* GaB4As3PSb (P1), (100) plane strained biaxially by +1%: r2SCAN meta-GGA distance from antimony to the furthest atom in its first coordination sphere 2.309 Å, out-of-plane strain ε_⊥ for the (100) orientation -0.382 %
* KTlBa2Br6 (R3): DFT (PBEsol) (remark: doubtful: two programs disagree under PBEsol) direction-averaged hole mass m_h (harmonic mean) 8.287 m₀
* CuHgAlSe3 (Cm): B3LYP calculated lowest direct bandgap 1.247 eV
* LaInH6 (R-3m): r2SCAN meta-GGA V/N 10.9 Å3/atom
* FrRb2TaTe4 (I-42m): HSE06 hybrid DFT calculated VBM–CBM gap 2.10 eV
* MgZrZn (P4/nmm): DFT (PBEsol) heat of formation -0.13 eV atom⁻¹
* Si (C2/m), +3.6% equibiaxial strain in (010), other strain components zero: evGW@r2SCAN calculated VBM–CBM gap 1.28 eV [experimental value: unstrained Si (diamond cubic, Fd-3m): band gap = 1.1 eV]
* Sc3CoZn2 (P4/mmm): DFT-LDA V/N 16.0 Å3/atom
* TiRuCoAl (Pmmm): DFT (PBEsol) V/N 12.8 Å3/atom
* C14H14Cl2N2OZn (P-1), at 3 GPa: HSE06+D3(BJ) m_e* 5.41 m₀
* Cs4CrSe4 (I-42m): MS2 largest single-site spin moment (m_max) 1.876 μ_B
* Ba2LaNbO6 (C2/m), under +3% shear between [010] and [100]: HSE06 hybrid DFT calculated VBM–CBM gap 4.64 eV
* BaLa2Ir (R-3m), (0001) plane strained biaxially by -0.5%: r2SCAN+SOC (remark: doubtful) mean Fermi velocity ⟨v_F⟩ 2.949 10⁵ m/s
* Mn2CoS2O4 (Cm), under uniaxial strain of +0.8% in the [010] direction: rev-vdW-DF2 (remark: doubtful) spin polarisation near the Fermi level 70.82 %
* MnCo2Ge (Fm-3m), +1.6% biaxial strain in the (001) plane, other dimensions held: PBEsol+DMFT largest persistent d-electron local moment in the paramagnet 3.459 μ_B, largest instantaneous d-electron local moment 3.629 μ_B
* In5AlP4As2 (P3m1), (11-20) plane strained biaxially by +3%: HSE06 hybrid DFT calculated VBM–CBM gap 0.52 eV